DFT results

Task: estimate the PBEsol result for Mo5W2V in I4/mmm (remark: without LO-TO splitting).
Answer: highest zone-center phonon frequency 274 cm-1

Q: What does PBEsol give for osmium monoboride (OsB) in P-6m2?
A: The density of states within about 0.2 eV of the Fermi level is 0.266 states/eV per atom, the mean Fermi velocity is 7.400 10⁵ m/s, the shear modulus (Hill average) is 226.0 GPa, the Young's modulus (Hill average) is 566.8 GPa, the elastic constant C11 is 659.4 GPa and the elastic constant C12 is 225.8 GPa.

Q: What does GFN1-xTB (tight binding) give for Al2In3P3As2 in Imm2 ((001) biaxial strain, ε∥ = +2%, ε⊥ = 0) (remark: without LO-TO splitting)?
A: The highest zone-center phonon frequency is 357 cm-1.

Q: What does PBEsol give for Ag2PdCa3 in P4/mmm?
A: The resistivity times mean free path, ρλ (along c) is 13.67 10⁻¹⁶ Ω m², the Poisson's ratio (Hill average) is 0.303, the longitudinal speed of sound in a polycrystal is 3.802 km/s, the transverse speed of sound in a polycrystal is 2.020 km/s and the elastic Debye temperature is 236.2 K.

Q: What does r2SCAN give for CuAg2Mo in I4/mmm?
A: The volume is 15.4 Å³/atom.

Q: What does PBEsol give for PbHf2SiO8 in Cmm2?
A: The volume is 11.5 Å³/atom.

Q: What does PBEsol+DMFT give for WC-type molybdenum mononitride?
A: The largest lasting moment of a d shell in the paramagnet is 0.112 μB, the largest instantaneous moment of a d shell is 1.698 μB and the mass enhancement of the quasiparticles is 1.113.

Task: estimate the r²SCAN+D3(BJ) result for Sn3SSe3Te2 in P3m1 (same cell size and shape as Zr3SSe3Te2).
Answer: lowest optical phonon at the zone centre (negative if imaginary) 18.73 cm⁻¹

Task: estimate the HSEsol result for AlIn2NAs2 in P3m1.
Answer: elastic Debye temperature 294.9 K

Q: What does ωB97X give for SnPb4BaS6 in C2/m (remark: doubtful: it includes the strain energy of another functional's geometry)?
A: The energy of mixing from Ba5SnS6 and Pb5SnS6 in the C2/m structure is -5.747 meV/atom.

Task: estimate the PET-OMat-S (machine-learned potential) result for AuPt2Mg3 in P4/mmm.
Answer: bulk modulus 108 GPa

Q: What does PBEsol give for CdCu2SiS4 in Pmn21 (under uniaxial strain of +0.75% in the [010] direction)?
A: The volume is 18.7 Å³/atom.
As measured, unstrained CdCu2SiS4 (Pmn21) has a volume of 19.24 Å³/atom (diffraction).